Simulation summary

With DFT-HSE06, we obtain for MoNbSe2Te2 (space group P3m1, no. 156) (remark: doubtful: it includes the strain energy of another functional's geometry) a formation energy of -0.47 eV per atom.

With DFT-PBEsol, we obtain for AlB2-type U2Ti a formation energy of -0.10 eV per atom.

With vdW-DF, we obtain for Sr2CaGa2As4 (space group C2/m, no. 12) (remark: doubtful: it includes the strain energy of another functional's geometry) a formation energy of -0.91 eV per atom.

Measurements on HfN (Fm-3m) find a formation enthalpy of -373.6 kJ/mol (298 K, Kubaschewski thermochemical tables). Calculations on HfN (space group F-43m, no. 216) with vdW-DF-cx (remark: doubtful: it includes the strain energy of another functional's geometry) yield a formation energy of -1.62 eV per atom.

With DFT-PBEsol, we obtain for Fe2PdNi6 (space group C2/m, no. 12) a formation energy of -0.04 eV per atom.

Calculations on CsRb2MnO4 (space group I-42m, no. 121) with rMS-RPBEl yield a formation energy of -1.57 eV per atom.

With DFT-PBEsol, we obtain for ScIrFeB2 (space group I-4m2, no. 119) a formation energy of -0.63 eV per atom.

Calculations on Ag2SbGaTe4 (space group Aem2, no. 39) with rMS-RPBEl (remark: doubtful: it includes the strain energy of another functional's geometry) yield a formation energy of -0.08 eV per atom.

With optB88-vdW, we obtain for Mn2SbBi (space group R-3m, no. 166) (remark: doubtful: it includes the strain energy of another functional's geometry) a formation energy of 0.28 eV per atom.

With DFT-PBEsol, we obtain for Cd4ZnS5 (space group R3m) a formation energy of -0.64 eV per atom.

Calculations on TaW2Pt (space group Fm-3m, no. 225) with RPA@PBEsol (remark: doubtful: it includes the strain energy of another functional's geometry) yield a formation energy of 0.20 eV per atom.

With DFT-PBEsol, we obtain for Mg7S2Te5 (space group R3m) a formation energy of -0.94 eV per atom.

With SCAN, we obtain for Pb2HgS3 (space group Immm, no. 71) (remark: doubtful: it includes the strain energy of another functional's geometry) a formation energy of -0.38 eV per atom.

With PET-OMat-S+D3(BJ) (machine-learned potential), we obtain for Sb2SSeTe (space group C2/m, no. 12) a formation energy of -0.26 eV per atom.

With DFT-PBEsol, we obtain for Pb4CdSe5 (space group Immm, no. 71) a formation energy of -0.51 eV per atom.

Calculations on Au2In (space group C2/m, no. 12) with DFT-r2SCAN yield a formation energy of -0.15 eV per atom.

With revTPSS, we obtain for CoAg3C6N6 (space group P-31m, no. 162) (remark: doubtful: it includes the strain energy of another functional's geometry) a formation energy of 0.41 eV per atom.

Calculations on IrNi2Cu2Al5 (space group P4mm, no. 99) with DFT-r2SCAN yield a formation energy of -0.57 eV per atom.

With PBEsol+D3(BJ), we obtain for Ga2AlN2P (space group P3m1, no. 156) (remark: doubtful: it includes the strain energy of another functional's geometry) a formation energy of -0.48 eV per atom.

Calculations on Mg4Pt2PdAu (space group R-3m, no. 166) with DFT-HSE06 yield a formation energy of -0.84 eV per atom.

With DFT-r2SCAN, we obtain for Co3Si (space group Pmmn, no. 59) a formation energy of -0.19 eV per atom.

With PET-OMAD-S (machine-learned potential), we obtain for AuCu2Sn4 (space group C2/m, no. 12) a formation energy of -0.09 eV per atom.

With DFT (LDA), we obtain for AgRhSe2 (space group R-3m) a formation energy of -0.14 eV per atom.

With DFT-PBEsol, we obtain for GaIn2B2P4N (space group Imm2, no. 44) a formation energy of -0.08 eV per atom.

Calculations on YAuZn4 (space group F-43m, no. 216) with r²SCAN+rVV10 yield a formation energy of -0.27 eV per atom.

Calculations on LaPtPO (space group P4/nmm, no. 129) with MACE-MPA-0 (machine-learned potential) (remark: doubtful: it relaxed to a cell whose proportions differ from the given one's by over 8%) yield a formation energy of -2.00 eV per atom.

With PET-MAD-S 1.6 (machine-learned potential), we obtain for an isolated sheet of CdBr2 a formation energy of -1.16 eV per atom.

With DFT-PBEsol, we obtain for InGaAl4Sb4P2 (space group Cm, no. 8) a formation energy of -0.16 eV per atom.

With DFT-r2SCAN, we obtain for Ti3Fe2Pt (space group P4/mmm) a formation energy of -0.44 eV per atom.

Calculations on TiCoCuAl (space group F-43m, no. 216) with DFT (LDA) yield a formation energy of -0.46 eV per atom.

With DFT-PBEsol, we obtain for LaSc3As4Se4 (space group Pm) (remark: doubtful: it includes the strain energy of another functional's geometry) a formation energy of -1.35 eV per atom.

With DFT-PBEsol, we obtain for NiAuCo3In (space group P-6m2, no. 187) a formation energy of 0.25 eV per atom.